First-principles data

[evGW0@r2SCAN] Ca3Mg6Sb2NAs3 (space group No. 157): theoretical direct gap E_g,dir = 2.438 eV
[DFT (PBEsol)] fergusonite YNbO4 (space group C2/c): theoretical direct gap E_g,dir = 3.746 eV [expt.: band gap 4.1 eV (powder, absorption edge and luminescence excitation)]
[r2SCAN meta-GGA] LaFeSe3 (space group No. 62), spins alternating (110) planes: density ρ = 6.022 g/cm³, avg. NN distance r_NN = 2.634 Å
[MS1] Mo3Rh2Cu3 (space group No. 155): formation energy = 0.17 eV atom⁻¹
[HSE06 hybrid DFT] MgIn2HfO6 (space group No. 148), -1.5% uniaxial strain along [1-100]: atomic volume = 12.3 Å³/atom
[GFN1-xTB (tight binding)] Si7C5Ge2 (space group No. 160), at 4 GPa: N(E) within ~0.4 eV of E_F = 0.282 states/eV per atom
[r2SCAN meta-GGA] Ga3AlN2As2 (space group No. 6): power reflection coefficient at 589 nm = 29.14 %, RI at 589 nm = 3.324, extinction coefficient at 589 nm = 0.263, RI at 193 nm = 1.974, extinction coefficient at 193 nm = 2.500
[SG4] Pt4Cu3Sn (space group No. 139): formation energy = -0.30 eV atom⁻¹